Simulation summary

At the rev-vdW-DF2 level, orthorhombic GeS2Sn (space group No. 28) shows a density ρ of 4.487 g/cc, an average nearest-neighbor distance ⟨dNN⟩ of 2.522 Å, an a-axis lattice constant of 5.671 Å, a b lattice parameter of 5.824 Å, a lattice parameter c of 5.726 Å and a d_avg (S site to first-shell neighbours) of 2.677 Å.
At the PBEsol level, cubic Zn3Zr (space group No. 221) shows a density ρ of 7.416 g/cc, an average nearest-neighbor distance ⟨dNN⟩ of 2.834 Å, an a-axis lattice constant of 4.007 Å and a mean Zn-site bond distance (CN = 12) of 2.834 Å.
At the LDA level, monoclinic Hg2Li3O6Sb (space group No. 12) shows a density ρ of 7.844 g/cc, an average nearest-neighbor distance ⟨dNN⟩ of 2.076 Å, an a-axis lattice constant of 5.599 Å, a b lattice parameter of 9.943 Å, a lattice parameter c of 5.230 Å and a conventional-cell β of 111.5 degrees.
According to r2SCAN, cubic In2Sn (space group No. 225) has a density ρ of 6.267 g/cc, an average nearest-neighbor distance ⟨dNN⟩ of 3.106 Å, an a-axis lattice constant of 7.174 Å and a mean In-site bond distance (CN = 4) of 3.106 Å.
At the PBE level, orthorhombic Ge2TiZr (space group No. 59) shows a density ρ of 6.614 g/cc, an average nearest-neighbor distance ⟨dNN⟩ of 2.673 Å, an a-axis lattice constant of 3.829 Å, a b lattice parameter of 7.536 Å, a lattice parameter c of 4.948 Å and a mean Zr-site bond distance (CN = 12) of 2.988 Å.
At the PBEsol level, rhombohedral AgO3Ta (space group No. 161) shows a density ρ of 9.350 g/cc, an average nearest-neighbor distance ⟨dNN⟩ of 2.056 Å, an a-axis lattice constant of 5.478 Å, a lattice parameter c of 13.81 Å and a mean Ag-site bond distance (CN = 6) of 2.587 Å. Experiment gives it a = 5.528, c = 13.716 Å (diffraction). Experiment gives AgO3Ta (perovskite type) a density of 9.244 g/cm³ (X-ray cell volume).
At the PBEsol level, HfTiO4 (space group P-4m2) shows a density ρ of 7.846 g/cc, an average nearest-neighbor distance ⟨dNN⟩ of 1.977 Å, an a-axis lattice constant of 3.467 Å, a lattice parameter c of 5.113 Å and a mean Ti-site bond distance (CN = 4) of 1.953 Å. In the lab, HfTiO4 (Pbcn) shows a density of 7.21 g/cm³.
According to r2SCAN, TiNi2Zn (space group Fm-3m) has a density ρ of 7.786 g/cc, an average nearest-neighbor distance ⟨dNN⟩ of 2.518 Å, an a-axis lattice constant of 5.816 Å and a mean Zn-site bond distance (CN = 8) of 2.518 Å.
According to PBE, tetragonal HfNbO8Zr2 (space group No. 115) has a density ρ of 7.179 g/cc, an average nearest-neighbor distance ⟨dNN⟩ of 2.065 Å, an a-axis lattice constant of 3.596 Å, a lattice parameter c of 10.41 Å and a mean Nb-site bond distance (CN = 8) of 2.207 Å.
According to PBE+D3(BJ), monoclinic AlBi2Cl2Nb (space group No. 10) has a density ρ of 6.857 g/cc, an average nearest-neighbor distance ⟨dNN⟩ of 2.668 Å, an a-axis lattice constant of 6.588 Å, a b lattice parameter of 3.157 Å, a lattice parameter c of 7.096 Å and a conventional-cell β of 92.78 degrees.
At the PBEsol level, tetragonal MoNbRu2 (space group No. 123) shows a density ρ of 10.92 g/cc, an average nearest-neighbor distance ⟨dNN⟩ of 2.735 Å, an a-axis lattice constant of 3.981 Å, a lattice parameter c of 3.750 Å and a mean Mo-site bond distance (CN = 14) of 2.903 Å.
At the PBEsol level, orthorhombic GePSbZn (space group No. 24) shows a density ρ of 5.114 g/cc, an average nearest-neighbor distance ⟨dNN⟩ of 2.436 Å, an a-axis lattice constant of 5.694 Å, a b lattice parameter of 5.774 Å, a lattice parameter c of 11.49 Å and a mean Ge-site bond distance (CN = 4) of 2.498 Å.